{"formula": "monoclinic yttrium nitride YN2", "sg": "No. 15", "xc": "r²SCAN+SOC", "average DOS within approximately ±0.2 eV of the Fermi level [states/eV per atom]": 0.481}
{"formula": "chalcostibite CuSbS2", "lab value": "thermal conductivity = 1.5 W/(m K) (300 K)", "xc": "r2SCAN", "min. optical phonon freq. at Γ (imag. as negative) [cm^-1]": 35.13, "average κ_L at 300 K [W/m·K]": 3.152, "direction-averaged lattice contribution to the thermal conductivity at 300 K with every element isotopically pure [W/m·K]": 3.162}